First-principles data

We ran HSE06 on MgSSeSn (R3m, #160) and found that its calculated VBM–CBM gap is 0.88 eV.
We ran PBE on BaPbAsI (Pmm2) (remark: without LO-TO splitting) and found that its highest phonon wavenumber at q = 0 (without LO–TO splitting) is 162 cm-1.
When CrN2Zr (R-3m, #166) is calculated with PBEsol, the density of electronic states g(E) within roughly 0.2 eV on either side of the Fermi level is 0.213 states/eV per atom, the average vF is 6.293 10⁵ m/s, the DOS spin polarization near EF is -84.09 % and the maximum local spin moment is 1.866 Bohr magnetons.
When an atomically thin sheet of germanium monoselenide (in-plane εxx = εyy = +2%) is calculated with HSEsol, the calculated min. direct gap is 1.418 eV.
We ran PBEsol on LiCaP (P-62m) (-1% biaxial strain in the (0001) plane) (remark: doubtful) and found that its average ε∞ is 8.529 and its polarization-averaged long-wavelength refractive index is 2.920.
We ran LDA on ordered InSb0.8As0.2 (R3m, #160) and found that its density of electronic states g(E) within roughly 0.2 eV on either side of the Fermi level is 0.036 states/eV per atom.
When MoReS4 (C2/m, #12) (+1% axial strain in the [001] direction) is calculated with PBE+D3(BJ), the calculated VBM–CBM gap is 0.00 eV.
We ran PBE on MgN4Si2Zn (P21, #4) (-1.5% axial strain in the [001] direction) and found that its longest center-to-vertex distance in the Si coordination polyhedron is 1.772 angstrom and its mean lateral strain ε_lat is 0.415 %.
When GePd2Pt2Si3 (Pm, #6) is calculated with PBEsol, the density of electronic states g(E) within roughly 0.4 eV on either side of the Fermi level is 0.258 states/eV per atom.
When CuAu-ordered In0.5Ga0.5P is calculated with GFN1-xTB (tight binding), the volume is 24.1 Å³ per atom.
We ran PBE on O4TiV (Cmmm, #65) (+1.5% axial strain in the [001] direction) and found that its magnetic moment is 0.17 μB per atom.
When ordered Sc0.5Al0.5N (P3m1, #156) (+1.5% (0001) biaxial strain) is calculated with PBEsol, the average ε∞ is 5.984.
We ran r²SCAN on cubic BaCl2 (Fm-3m) and found that its VRH Poisson's ratio is 0.328, its longitudinal sound velocity vl (polycrystalline) is 3.779 km/s, its vt (polycrystal) is 1.911 km/s and its Debye characteristic temperature from elastic data is 198.5 K.
When CdHg5Te6 (C2, #5) (+2% (001) biaxial strain) is calculated with PET-OMat-S (machine-learned potential), the volume is 34.6 Å³ per atom.
When CsCl-type thallium(I) iodide (Pm-3m, #221) is calculated with PET-OMAD-S (machine-learned potential) (remark: doubtful: it includes the strain energy of another functional's geometry), the formation enthalpy is -0.69 eV/atom. In experiments on TlI (Cmcm), the formation enthalpy is -29.6 kcal/mol (single crystal, 298 K).
We ran PBEsol on Li2Pt5Zn5 (Cmm2) and found that its volume is 16.4 Å³ per atom.
We ran LDA on ordered Sn0.125Ge0.875 (P3m1, #156) and found that its formation enthalpy is 0.04 eV/atom.
We ran PBE on InN3Sc2 (P-3m1, #164) (remark: without LO-TO splitting) and found that its highest phonon wavenumber at q = 0 (without LO–TO splitting) is 605 cm-1.
We ran HSE06 on O6Pb2SnTi (P4/mmm, #123) and found that its calculated min. direct gap is 3.045 eV.
When dyscrasite (Ag3Sb) (Pmm2, #25) (-0.5% (001) biaxial strain) is calculated with PET-OMAD-S (machine-learned potential), the volume is 18.8 Å³ per atom. Measurements on unstrained Ag3Sb (Pmm2) find a volume of 18.93 Å³/atom (diffraction).
When Ag7LiO4 (C2/m, #12) is calculated with SevenNet-l3i5+D3(BJ) (machine-learned potential) (remark: doubtful: it relaxed to a cell whose proportions differ from the given one's by over 8%; without LO-TO splitting), the highest phonon wavenumber at q = 0 (without LO–TO splitting) is 887 cm-1.
When SSnTe (P-3m1, #164) is calculated with PBE, the density of electronic states g(E) within roughly 0.2 eV on either side of the Fermi level is 0.408 states/eV per atom.
When wurtzite MgO (P63mc) (+3.6% shear strain between [1-100] and [0001]) is calculated with LDA, the electron band mass is 0.34 m_e.
When MgPbO3 (R3c) is calculated with MACE-MPA-0 (machine-learned potential), the incompressibility is 122 GPa.
When high quartz (silicon dioxide) (under biaxial strain of -3.6% in the (11-20) plane, other dimensions fixed) is calculated with PBE0@PBE, the calculated min. direct gap is 8.632 eV. Experiment gives unstrained SiO2 (P42/mnm) an optical gap of 8.75 eV (single crystal, 290 K, optical absorption threshold).
We ran PBE+D3(BJ) on As2Cl2Na3Sb (Fmm2, #42) (pressurized to 3 GPa) (remark: doubtful) and found that its density of electronic states g(E) within roughly 0.2 eV on either side of the Fermi level is 0.372 states/eV per atom.
When CdP2Zn2 (P-42m, #111) (pressurized to 5 GPa) is calculated with PBEsol, the calculated VBM–CBM gap is 0.00 eV.
When Pd2Ni6Ge7Si (Pm) is calculated with SevenNet-0 (machine-learned potential), the volume is 14.2 Å³ per atom.
We ran RPBE on Co9Mg5Sb7 (P-6, #174) and found that its density of electronic states g(E) within roughly 0.4 eV on either side of the Fermi level is 0.812 states/eV per atom.
We ran PBEsol on AgBiBr5Cs2I (I4mm, #107) (pressurized to 4 GPa) and found that its calculated VBM–CBM gap is 0.76 eV.
We ran r²SCAN+rVV10 on an atomically thin sheet of Hf2S2Se4Zr (+1.5% in-plane uniaxial strain perpendicular to the shortest lattice vector) (remark: doubtful) and found that its conduction band minimum below the vacuum level is 4.98 eV.
We ran r²SCAN on FeNaO6Y2 (R-3, #148) and found that its volume is 11.6 Å³ per atom.